DFT results

Q: What does r²SCAN shifted to the HSE06 gap give for Bi₃Li₂KS₆ in C2/m?
A: The n(589 nm) at 32° from the a axis is 2.94, the 589 nm refractive index for polarization 45° off the c-axis is 3.24 and the b-axis refractive index at 589 nm is 3.28.

Task: estimate the r²SCAN result for Ag₃CmF₇ in Cm.
Answer: net magnetisation 6 μB per formula unit, net magnetization 0.40 T and spin polarization of the density of states at the Fermi level 100 %

Task: estimate the r²SCAN result for PtFe₃Sc₂ in P6₃/mmc.
Answer: size of the spin moment per scandium atom with spin-orbit interaction included 0.52 Bohr magnetons, size of the spin moment per iron atom with spin-orbit interaction included 2.76 Bohr magnetons, size of the spin moment per platinum atom with spin-orbit interaction included 0.32 Bohr magnetons and net spin magnetisation including spin-orbit coupling 6.54 μB per formula unit

Task: estimate the HSE result for Ti₂ScBiBa₂O₉ in Cmmm.
Answer: calculated electronic band gap 3.48 eV

Q: What does r²SCAN give for Nb5Mn in P4/mmm?
A: The net magnetization is 0.14 T and the spin polarization of the density of states at the Fermi level is -21 %.

Task: estimate the r²SCAN result for Pa₂N₃F in C2/m.
Answer: DOS effective mass m_d* of the conduction band 12 m₀, effective density of states in the conduction band at 300 K 1e+21 cm^-3, E_CB2 − E_CB1 0.01 eV, valence-band hole effective mass 1.6 m₀, hole density-of-states effective mass 5.3 m₀ and N_V (300 K) 3e+20 cm^-3

Q: What does r²SCAN give for Fe₄TiZr in F-43m?
A: The modulus of elasticity in shear is 85.7 GPa, the elastic modulus is 214 GPa, the Poisson's ratio ν is 0.25, the mass density is 7.11 g/cm³, the bulk modulus B is 142 GPa and the universal anisotropy index A^U is 0.14.

Q: What does r²SCAN shifted to the HSE06 gap give for PdNdKO₃ in C2/m?
A: The 589 nm refractive index for polarization 3° off the c-axis is 2.03, the index of refraction at 589 nm approximately perpendicular to the bc-plane is 2.29 and the b-axis refractive index at 589 nm is 2.41.

Task: estimate the r²SCAN result for Al₄Ni₂ScY in Amm2.
Answer: atomic volume 16.7 Å³ per atom

Task: estimate the r²SCAN result for Ga₄Sc₂Y in I4/mmm.
Answer: λ at the reflectance dip 400 nm and dip reflectance 42 %

Q: What does HSE give for MnPS3 in P-31m?
A: The calculated smallest direct gap is 2.94 eV.
Experiment gives MnPS3 (C2/m) a band gap of 3.0 eV.

Q: What does r²SCAN give for MoCa₃N₃ in P6₃/m?
A: The net magnetization is 0.13 Bohr magnetons per atom.

Q: What does r²SCAN+rVV10 give for TaTe₂Br₆ in P-1?
A: The shortest Ta–Br bond length is 2.43 Å and the smallest tellurium–tellurium separation d_min is 2.70 Å.

Task: estimate the r²SCAN result for Rh₂CoSc₆ in Fmmm.
Answer: principal component of the electric field gradient at the cobalt site -1.10 ×10²¹ V/m², EFG asymmetry parameter η at the Co site 0.23, Co quadrupolar coupling constant C_Q (absolute value) 11.2 MHz, highest pure quadrupole resonance frequency of cobalt 2.38 MHz, principal component of the electric field gradient at the rhodium site -0.58 ×10²¹ V/m² and EFG asymmetry parameter η at the Rh site 0.73

Q: What does r²SCAN+SOC give for PtLi₂F₆ in P4₂/mnm?
A: The r2SCAN-calculated gap including spin-orbit effects is 2.93 eV.

Task: estimate the r²SCAN result for Fe₂YbSi₂ in I4/mmm.
Answer: ρ × λ (worst axis) 15.3 ×10⁻¹⁶ Ω m² and spin polarization of the current 52 %